thallium hexafluorophosphate (space group No. 166), +1.6% biaxial strain in the (0001) plane, other dimensions held | HSE06 | calculated band gap: 7.4 eV
Ga3 Hg3 S3 Se1 Te2 (space group No. 157) | r²SCAN | calculated band gap: 0.0 eV
ferroelectric lithium tantalate (space group No. 161), +1.6% biaxial strain in the (10-10) plane | HSE06 | calculated band gap: 5.3 eV [experiment: unstrained LiTaO3 (R3c): band gap = 4.71 eV (UV absorption edge)]
MgMoIr2 (space group P4/mmm) | BLYP | calculated band gap: 0.0 eV
zinc titanium nitride (space group No. 122) | HSE06 | calculated band gap: 2.7 eV
chalcopyrite zinc germanium arsenide (space group No. 122) | HSE06 | calculated band gap: 1.1 eV [experiment: band gap = 1.15 eV (chalcopyrite, at Γ)]
BaSrPdSi (barium strontium palladium silicide) (space group No. 160) | HSE06 | calculated band gap: 0.0 eV
Cu1 Ga2 Li1 S1 Se3 (space group No. 8) | HSE06 | calculated band gap: 1.7 eV
stibnite Sb2S3 (space group Pnma), +2% uniaxial strain along [001], other dimensions held | rVV10 | calculated band gap: 1.3 eV [experiment: unstrained Sb2S3 (Pnma): band gap = 1.62 eV]
Ni2B (space group I4/mcm), -1.2% uniaxial strain along [001] | HSE06 | calculated band gap: 0.0 eV [experiment: unstrained Ni2B (I4/mcm): band gap = 0 eV (metallic, no gap)]
YSc₂AlN₄ (yttrium scandium aluminum nitride) (space group No. 160) | RS-DDH | calculated band gap: 1.0 eV
ordered Cd₀.₇₅Zn₀.₂₅O (space group No. 139) | HSE06 | calculated band gap: 0.9 eV [experiment: Cd0.75Zn0.25O (alloy, Fm-3m): optical gap = 2.8 eV]